PET-OMAD-S (machine-learned potential) run on CuAl2Ru2 (P4/m), 1 + 1 superlattice finished: Hill shear modulus = 91.81 GPa, aggregate Young's modulus Y (VRH) = 236.2 GPa, Voigt-Reuss-Hill Poisson ratio ν_VRH = 0.286, polycrystalline longitudinal elastic wave velocity vl = 6.129 km/s, polycrystalline transverse sound velocity = 3.353 km/s, θD^el = 473.4 K
r2SCAN+rVV10 run on WRu₂In (Fm3̄m) finished: D(E) averaged from about 0.4 eV below to about 0.4 eV above EF = 1.173 states/eV per atom
DFT-PBEsol run on CdSiN₂ (I4̄2d) finished: harmonic average of the effective mass of holes over crystal directions = 0.990 m₀
DFT-r2SCAN run on Ba₂LiCuAs₂ (Amm2), superlattice with a 2 + 2 repeat finished: mean separation ⟨d⟩ between lithium and its 4 closest neighbors = 2.450 Å
DFT-r2SCAN run on Ca₂SnPbAsP (Pm), superlattice with a 2 + 2 repeat finished: θD^el = 248.9 K
MS-PBEl run on ZrTiPt2Si4 (Amm2), 1 + 1 superlattice (remark: doubtful: it includes the strain energy of another functional's geometry) finished: formation energy = -0.7 eV atom⁻¹
DFT-HSE06 run on HfV₃ (P4/nmm) finished: D(E) averaged from about 0.4 eV below to about 0.4 eV above EF = 0.969 states/eV per atom
PET-OMat-S+D3(BJ) (machine-learned potential) run on Ga₄TeSeS₂ (P3m1), superlattice with a 3 + 3 repeat finished: mean atomic volume = 24 Å^3/atom
DFT-PBEsol run on TiIrRhZn (F4̄3m) finished: formation energy = -0.7 eV atom⁻¹
DFT-r2SCAN run on CuPt-ordered AlGaAs2 (R3m) finished: computed VBM–CBM gap = 1.3 eV
PET-OMat-S (machine-learned potential) run on Fe₄RbKSe₄ (P4/nmm), superlattice with a 2 + 2 repeat finished: bulk modulus = 22 GPa
rSCAN run on HfZrTi₂Ge₂ (P4mm), superlattice with a 1 + 1 repeat finished: D(E) averaged from about 0.4 eV below to about 0.4 eV above EF = 0.756 states/eV per atom
LAK run on lautite (CuAsS) (remark: doubtful: it includes the strain energy of another functional's geometry) finished: formation energy = -0.3 eV atom⁻¹ [experiment: formation enthalpy = -64.11 kJ/mol (298 K, EMF with Cu+ solid electrolyte)]
PET-OMat-S (machine-learned potential) run on TaCoNiAl (P3m1), superlattice with a 3 + 3 repeat finished: Hill shear modulus = 51.20 GPa, aggregate Young's modulus Y (VRH) = 141.2 GPa, Voigt-Reuss-Hill Poisson ratio ν_VRH = 0.379, polycrystalline longitudinal elastic wave velocity vl = 5.079 km/s, polycrystalline transverse sound velocity = 2.240 km/s, θD^el = 318.2 K
r2SCAN+SOC run on YLu (P6̄m2), superlattice with a 3 + 3 repeat finished: formation energy = 0.0 eV atom⁻¹
DFT-PBEsol run on Co2NiPtCu6 (Pm) finished: unit-cell parameter a = 4.329 Å, cell parameter along the b axis = 2.560 Å, unit-cell edge length c = 10.46 Å, calculated density = 10.87 g/cm³, mean nearest-neighbor separation = 2.495 Å, lattice angle β of the conventional cell = 97.09 degrees